Ba2Sc8ZrPd8Sb9S2 [I-4m2] by DFT-PBEsol => cell volume per atom 22 A^3/atom
Cu16Zn8ThGe7S32 [Cm] by B3LYP => heat of formation -0.6 eV per atom
Na4In3GaGe4Se16 [P-4] by DFT-HSE06 => theoretical Eg 2.8 eV
Ta3SnC2 [P6_3/mmc] by DFT-r2SCAN => bulk elastic modulus 223 GPa
KBaHgS2F [Pmmn], (103) surface by r2SCAN+rVV10 => surface energy per unit area 0.3 J/m²
CuNiVO4 [Imma] by r2SCAN+rVV10 (remark: the magnetic order is undecided) => largest atomic magnetic moment 1.61 μ_B, net magnetization 0.00 T, energy by which FM order is favored over the best competing order -1 meV per magnetic atom
π-SmBO3 [C2/c], (31-1) surface by DFT-r2SCAN => surface energy per unit area 0.9 J/m²
Hf4TaC4N [C2/m] by DFT-r2SCAN => shear modulus μ 212 GPa, Young's modulus of elasticity 504 GPa
BaCaSn(100) surface [Pnma] by DFT-r2SCAN => surface energy per unit area 0.6 J/m²
Ti2CoSi2 [C2/m] by DFT-r2SCAN => bulk elastic modulus 167 GPa
Cs2C14As3 [P-1] by r2SCAN+rVV10 => volumetric mass density 3.05 g/cm³, E_hull (compound itself excluded from the hull) 35 meV atom⁻¹, cohesive energy per atom 6.37 eV per atom, electronic density of states at the Fermi level N(EF) 0.17 per eV per atom
SrIr3O6 [C2/m] by DFT-r2SCAN => theoretical Eg 0.0 eV
9R-SiC [R3m] by DFT-HSE06 => strongest IR peak position in HSE06 813 cm-1, band strength A of the most intense infrared absorption with the HSE06 hybrid functional 1696 km/mol per formula unit, volume-normalised total infrared band strength at the HSE06 level 127.61 km/mol per Å³, HSE06 intensity of the strongest IR band as a share of the total IR intensity 65 %, HSE06 maximum zone-center phonon frequency without the non-analytical term correction 907 cm-1; vs observed: SiC (3-layer polytype, F-43m): highest zone-centre phonon = 795 cm⁻¹ (Raman)
Y2ZnF8 [P21/c] by DFT-r2SCAN => optical dielectric constant calculated with r2SCAN 2.47
HfTi3O8 [P-1], (010) surface by r2SCAN+rVV10 (remark: about 0.3 eV less on a face of like energy) => CBM depth below vacuum (semi-local functional) 4.80 eV, ionization potential (semilocal DFT) 7.63 eV
NaGaTe2 [I-42d] by DFT-r2SCAN => heat of formation -0.7 eV per atom